Calculated properties

At the DFT-PBE level, greenockite (cadmium sulphide) shows a bulk modulus of 54 GPa. In the lab, it shows a bulk modulus of 61.4 GPa (hexagonal, single crystal, 293 K, Reuss value from single-crystal elastic constants).
At the revTPSS level, InCuBaH₆ (F-43m) shows a calculated energy band gap of 0.00 eV.
At the PET-OMat-S (machine-learned potential) level, zirconium dioxide (P4₂/nmc) (-2% uniaxial strain along [110]) shows a volume of 11.4 Å3/atom. When unstrained ZrO2 (P42/nmc) is measured, the volume is 11.13 Å³/atom (diffraction).
At the DFT-PBEsol level, Ni₉Fe₂Mn (P-3m1) (+1.5% uniaxial strain along [1-100]) shows a net spin moment of 1.19 μB/atom.
According to BLYP+D3(BJ)-ATM, LuLa₃O₆ (Cm) has a formation enthalpy of -3.69 eV per atom.
At the DFT-PBE level, Ni₂ZnO₄ spinel shows a volume of 10.1 Å3/atom.
At the DFT-r2SCAN level, SnZnO₂ (P4mm) shows an orientationally averaged effective hole mass (harmonic average) of 1.246 mₑ.
According to DFT (LDA), Al₂AsP (P-4m2) (+1.5% uniaxial strain along [001]) has a cell length a of 3.894 Å, a lattice parameter c of 5.613 Å, a crystallographic density D_x of 3.119 g cm⁻³, an average distance from each atom to its closest neighbor of 2.386 Å, a shortest P nearest-neighbour distance of 2.372 Å and a longest center-to-vertex distance in the P coordination polyhedron of 2.372 Å.